DFT results

Ga2Tl2SeTeS2 (Pma2, No. 28) by GGA-PBE -> orientationally averaged effective hole mass (harmonic average) 0.456 mₑ
monoclinic arsenic triselenide, sheet, 1 layer by PBE0@PBE -> E_vac − E_VBM 6.33 eV
rock-salt lead telluride by HSE06@PBE -> computed smallest valence-to-conduction band gap at the same k-point 0.947 eV; vs experiment: smallest direct gap 0.32 eV (rocksalt, 300 K, direct)
M-YTaO4 (C2/c) by GGA-PBE -> maximum zone-centre vibrational frequency of the computational cell 792.6 1/cm
Al2GaN3 (Cm, No. 8), P incorporated on the N sublattice (site 1 of 6), 1 in 18 by HSE06@PBE -> computed largest gap near EF 3.395 eV, computed E_gap (HOMO-LUMO) 3.395 eV; vs experiment: Al2GaN3 (alloy, P63mc): band gap 4.87 eV (film, optical transmittance and reflectance)
CdSe (Fm-3m) by PBEsol+D3 (remark: doubtful) -> electronic DOS in a window of about ±0.4 eV centered on the Fermi energy 0.183 states/eV per atom
indium monotelluride (P63/mmc, No. 194), Pb incorporated on the In sublattice, 1 in 16 by MACE-MPA-0+D3(BJ) (machine-learned potential) -> substitution energy E_sub 0.69 eV
phenacite-type germanium nitride by AM05 -> computed electronic band gap 2.04 eV
nickel oxide (Fm-3m, No. 225) by GGA-PBEsol (remark: doubtful: the k-mesh, or the interpolation on it, may be too coarse) -> spin polarization P close to the Fermi level -16.75 %, highest spin magnetic moment among all atomic sites 0.565 μB; vs experiment: ordered moment 1.93 μB (for Ni)
NaSi2N3 (Cmc21), (110) surface, 4.8 Å film by revTPSS -> E_vac − E_CBM 1.26 eV
NbTaK3SbO9 (Amm2, No. 38) by GGA-PBE -> electron band mass 0.45 mₑ
Al6Ni3CoRu2(010) slab (Cmmm, No. 65), 6.2 Å film by GGA-PBE -> work function 4.83 eV
Sc2F3Br3 (R3, No. 146) by r2SCAN+D3(BJ)+SOC (remark: doubtful: it includes the strain energy of another functional's geometry) -> E_form -3.11 eV per atom
AlGaPSb(11-20) slab (R3m, No. 160), 8.2 Å film by revPBE (remark: doubtful: it includes the strain energy of another functional's geometry) -> surface energy 0.37 J m-2
Pt3Si2 (Cmcm) by GGA-PBEsol -> E_form -0.68 eV per atom
Cd3S2Se (P3m1, No. 156), As incorporated on the Se sublattice (site 2 of 2), 16.7% As by r²SCAN -> unit cell dimension a 4.203 Å, c-axis length 20.82 Å, mean dopant-site bond length (CN = 4) 2.590 Å, relative change in volume per atom -0.129 %
AlScN2 (P3m1, No. 156), O incorporated on the N sublattice (next to 3 Al and 1 Sc), 1 in 18 by GGA-PBEsol -> computed largest gap near EF 2.742 eV, computed E_gap (HOMO-LUMO) 0.000 eV
CsTiCl3 (Pm-3m) by SevenNet-l3i5 (machine-learned potential) (remark: not the ground state) -> volume per atom 26.3 Å3/atom
CdPSe3 (R-3, No. 148), sheet, 1 layer by SevenNet-0+D3(BJ) (machine-learned potential) -> cleavage energy 0.32 J m-2
Zn2Cd2Se3Te(010) slab (Cm, No. 8), 6.3 Å film by PBE0@PBE -> E_vac − E_VBM 6.54 eV
hafnium nitride (Fm-3m, No. 225), Sn incorporated on the Hf sublattice, 1 in 16 by BLYP -> electronic DOS in a window of about ±0.4 eV centered on the Fermi energy 0.295 states/eV per atom
theta-alumina by GGA-PBEsol -> unit cell dimension a 11.81 Å, b 2.919 Å, c-axis length 5.635 Å; vs experiment: a = 11.86, c = 5.63 Å (powder, X-ray diffraction, on the paper's own axes)
orthorhombic zinc germanium nitride(100) slab, 10.8 Å film by HSE06@PBE -> computed smallest valence-to-conduction band gap at the same k-point 2.381 eV; vs experiment: bulk ZnGeN2 (beta-NaFeO2-type orthorhombic, Pna21): band gap 3.4 eV (powder, UV-vis diffuse reflectance)
AlIn2P2As(11-20) slab (P3m1, No. 156), 8.3 Å film by PET-OMat-S (machine-learned potential) -> surface energy 0.53 J m-2